Calculated properties

Formula  Symmetry  Case  Theory  Remark  Result  experiment
C  R-3m  sheet, 2 layers  DFT (PBE)  -  WF 4.5 eV  C (graphene, P63/mmc): work function 4.6 eV (monolayer)
Al5Cu4Ni  Cm  (010) facet, slab thickness = 4.1 Å  DFT (PBE)  -  mean distance to the closest neighbouring atom 2.473 Å; slab thickness between the outermost nuclei 2.250 Å; minimum atomic pair distance r_min 2.396 Å  -
GeSiO4  P2_1/c  (001) facet, slab thickness = 9.4 Å  HSE06@PBE  -  calculated band gap 4.5 eV  -
Cu3InO2  R-3m  (0001) facet, slab thickness = 13.0 Å  DFT (PBEsol)  -  mean distance to the closest neighbouring atom 1.931 Å; slab thickness between the outermost nuclei 10.59 Å; minimum atomic pair distance r_min 1.821 Å  -
Cu2CsI3  Cmcm  neutral missing I atom (4-fold site), cell size N_atoms = 24  HSE06 hybrid DFT  -  calculated width of the largest electronic gap close to E_F 1.787 eV; calculated HOMO-LUMO gap 0.763 eV; net μ_spin per cell 1 μB; largest on-site spin moment 0.073 μB  -
Ni2GeSi  P2_1/m  -  DFT (PBEsol)  doubtful: it includes the strain energy of another functional's geometry  formation energy -0.5 eV atom⁻¹  -
Ti2BSn  P6_3/mmc  neutral missing B atom, cell size N_atoms = 32  DFT (PBEsol)  -  average outward displacement of the defect's nearest neighbors 0.037 Å; largest atomic shift in the host crystal 0.045 Å  -
PbIn3Pd12  Im-3m  -  DFT (PBEsol)  doubtful: it includes the strain energy of another functional's geometry  enthalpy of mixing ΔH_mix from the Pm-3m end members Pd3In and Pd3Pb 2.800 meV atom⁻¹  -
Ta4ScLuY2O16  C2  -  SCAN  doubtful: it includes the strain energy of another functional's geometry  formation energy -3.5 eV atom⁻¹  -
NiCoAs2  P-3m1  (11-20) facet, slab thickness = 5.4 Å  DFT (PBEsol)  doubtful: it includes the strain energy of another functional's geometry  surface energy 1.5 J/m²  -
B2 FeCo  Pm-3m  (110) surface, 11.9 Å film  DFT (PBEsol)  -  WF 5.0 eV  -
Hg3SSeTe  P3m1  -  SevenNet-l3i5 (machine-learned potential)  -  volume 32 A^3/atom  -
Zn2La  Fd-3m  neutral H interstitial, 24-atom cell  LAK  -  DOS within ~0.4 eV of E_F 0.486 states/eV per atom  -
MoHfAs2  Imm2  (010) facet, slab thickness = 5.3 Å  r2SCAN meta-GGA  -  WF 4.4 eV  -
TiAl (titanium aluminide)  P-6m2  (11-20) facet, slab thickness = 7.2 Å  MEAM (force field)  -  surface energy 1.8 J/m²  -
Au  Fm-3m  (111) surface, 11.8 Å film  DFT (PBE)  doubtful: it includes the strain energy of another functional's geometry  surface energy 0.6 J/m²  Au (fcc, Fm-3m): mean surface energy 1.4 J/m²